Computed values

Q: What does PBEsol give for SnGe$_{2}$Si$_{5}$ [Pmm2] (-2.4% biaxial strain in the (100) plane) (remark: without LO-TO splitting)?
A: The highest phonon wavenumber at q = 0 (without LO–TO splitting) is 483 1/cm.

Q: What does SOGGA give for In$_{4}$P$_{3}$Bi [Amm2] (on the lattice of In4As3Bi) (remark: without LO-TO splitting)?
A: The highest phonon wavenumber at q = 0 (without LO–TO splitting) is 275 1/cm.

Q: What does r2SCAN give for Hf$_{3}$NiN [Cmcm] (remark: without LO-TO splitting)?
A: The highest phonon wavenumber at q = 0 (without LO–TO splitting) is 509 1/cm.

Experiment gives NaCl (Fm-3m) a highest zone-centre phonon of 164 cm⁻¹ (film, far-infrared transmission).
Task: estimate the PBEsol result for NaCl (+2.4% biaxial strain in the (110) plane) (remark: without LO-TO splitting).
Answer: highest phonon wavenumber at q = 0 (without LO–TO splitting) 165 1/cm

Q: What does PBEsol give for MoWO$_{5}$ [I4mm] (remark: without LO-TO splitting)?
A: The highest phonon wavenumber at q = 0 (without LO–TO splitting) is 927 1/cm.

Q: What does r2SCAN+D4 give for AgAlS$_{2}$ [R$\bar{3}$m] (remark: without LO-TO splitting)?
A: The highest phonon wavenumber at q = 0 (without LO–TO splitting) is 470 1/cm.

Task: estimate the PET-OMat-S+D3(BJ) (machine-learned potential) result for Ga$_{5}$P$_{2}$As$_{2}$Sb [R3m] (at 3 GPa) (remark: without LO-TO splitting).
Answer: highest phonon wavenumber at q = 0 (without LO–TO splitting) 376 1/cm

Q: What does r2SCAN+D3(BJ)-ATM give for BaSrMgAs2 [Cmc21] (remark: without LO-TO splitting)?
A: The highest phonon wavenumber at q = 0 (without LO–TO splitting) is 274 1/cm.

Task: estimate the PET-OMAD-S (machine-learned potential) result for NaAgS [F$\bar{4}$3m] (remark: without LO-TO splitting).
Answer: highest phonon wavenumber at q = 0 (without LO–TO splitting) 233 1/cm

Task: estimate the PBEsol result for Y$_{2}$ZnIn [Fm$\bar{3}$m] (+0.5% biaxial strain in the (110) plane) (remark: without LO-TO splitting).
Answer: highest phonon wavenumber at q = 0 (without LO–TO splitting) 156 1/cm

Task: estimate the CHGNet 0.3.0 (machine-learned potential) result for LaYRu$_{2}$Co$_{2}$B$_{4}$ [C222] (remark: without LO-TO splitting).
Answer: highest phonon wavenumber at q = 0 (without LO–TO splitting) 481 1/cm

Q: What does SevenNet-0 (machine-learned potential) give for Sr$_{3}$Ca$_{3}$PbS$_{8}$ [R$\bar{3}$m] (remark: without LO-TO splitting)?
A: The highest phonon wavenumber at q = 0 (without LO–TO splitting) is 248 1/cm.

Task: estimate the r2SCAN result for AgZn$_{2}$InO$_{4}$ [I$\bar{4}$2m] (remark: without LO-TO splitting).
Answer: highest phonon wavenumber at q = 0 (without LO–TO splitting) 576 1/cm

Task: estimate the PBEsol result for KNa$_{2}$POS$_{3}$ [Cm] (+1.5% biaxial strain in the (001) plane) (remark: without LO-TO splitting).
Answer: highest phonon wavenumber at q = 0 (without LO–TO splitting) 999 1/cm

Q: What does r2SCAN+D3(BJ) give for Sn$_{3}$TeS$_{3}$Se$_{2}$ [P3m1] (remark: without LO-TO splitting)?
A: The highest phonon wavenumber at q = 0 (without LO–TO splitting) is 320 1/cm.

Task: estimate the PBEsol result for ScSbSe [P4/nmm] (+4.5% uniaxial strain along [001], other dimensions held) (remark: without LO-TO splitting).
Answer: highest phonon wavenumber at q = 0 (without LO–TO splitting) 259 1/cm

Q: What does r2SCAN give for CsRbK$_{4}$Te$_{2}$H$_{2}$ [I4/mmm] (-4.5% uniaxial strain along [110]) (remark: without LO-TO splitting)?
A: The highest phonon wavenumber at q = 0 (without LO–TO splitting) is 863 1/cm.

Task: estimate the PBEsol result for ZrIrGe [P-62m] (remark: without LO-TO splitting).
Answer: highest phonon wavenumber at q = 0 (without LO–TO splitting) 273 1/cm

Task: estimate the PET-OMAD-S (machine-learned potential) result for La2PtPb3 [Imm2] (remark: without LO-TO splitting).
Answer: highest phonon wavenumber at q = 0 (without LO–TO splitting) 127 1/cm

Task: estimate the HSE06 result for MgPd2Sn [Fm-3m] (remark: without LO-TO splitting).
Answer: highest phonon wavenumber at q = 0 (without LO–TO splitting) 241 1/cm

Task: estimate the LDA result for Ge$_{3}$Si$_{5}$ [R3m] (remark: without LO-TO splitting).
Answer: highest phonon wavenumber at q = 0 (without LO–TO splitting) 499 1/cm

Task: estimate the r2SCAN result for ScRuCo$_{2}$C [P4/mmm] (remark: without LO-TO splitting).
Answer: highest phonon wavenumber at q = 0 (without LO–TO splitting) 569 1/cm

Q: What does r2SCAN give for ScRh2NiB [P4/mmm] (+1.5% biaxial strain in the (110) plane) (remark: without LO-TO splitting)?
A: The highest phonon wavenumber at q = 0 (without LO–TO splitting) is 565 1/cm.

Q: What does PBEsol give for LaScSbTe [R3m] (remark: without LO-TO splitting)?
A: The highest phonon wavenumber at q = 0 (without LO–TO splitting) is 201 1/cm.

Q: What does HSE06 give for Sr$_{2}$SiF$_{8}$ [C2/m] (+3% uniaxial strain along [001], other dimensions held) (remark: without LO-TO splitting)?
A: The highest phonon wavenumber at q = 0 (without LO–TO splitting) is 800 1/cm.

Q: What does SOGGA give for In$_{4}$N$_{3}$As [P3m1] (-3.6% uniaxial strain along [0001], other dimensions held) (remark: doubtful: the k-mesh, or the interpolation on it, may be too coarse; without LO-TO splitting)?
A: The highest phonon wavenumber at q = 0 (without LO–TO splitting) is 551 1/cm.

In experiments on unstrained SiC (3C (zinc blende), F-43m), the highest zone-centre phonon is 797.5 cm⁻¹ (292 K, FTIR reflectance).
Q: What does HSE06 give for SiC [C2/m] (-3.6% uniaxial strain along [100], other dimensions held) (remark: without LO-TO splitting)?
A: The highest phonon wavenumber at q = 0 (without LO–TO splitting) is 1063 1/cm.

Q: What does PBEsol give for KLu$_{2}$NbO$_{6}$ [R3] (remark: without LO-TO splitting)?
A: The highest phonon wavenumber at q = 0 (without LO–TO splitting) is 689 1/cm.

Measurements on unstrained CaWO4 (scheelite, I41/a) find a highest zone-centre phonon of 912 cm⁻¹ (single crystal, Raman, Ag mode).
Task: estimate the r2SCAN result for tetragonal CaWO$_{4}$ (-1.5% uniaxial strain along [001]) (remark: without LO-TO splitting).
Answer: highest phonon wavenumber at q = 0 (without LO–TO splitting) 926 1/cm

Task: estimate the PET-MAD-S 1.6 (machine-learned potential) result for MgZn4Te4S [I-4] (remark: without LO-TO splitting).
Answer: highest phonon wavenumber at q = 0 (without LO–TO splitting) 280 1/cm

Q: What does PBEsol give for Sn$_{4}$AsSbBr$_{2}$ [P2/m] (on the lattice of Pb4AsSbBr2) (remark: without LO-TO splitting)?
A: The highest phonon wavenumber at q = 0 (without LO–TO splitting) is 135 1/cm.

Q: What does PBEsol give for CaNb$_{2}$Ir$_{2}$ [I4/mmm] (remark: without LO-TO splitting)?
A: The highest phonon wavenumber at q = 0 (without LO–TO splitting) is 257 1/cm.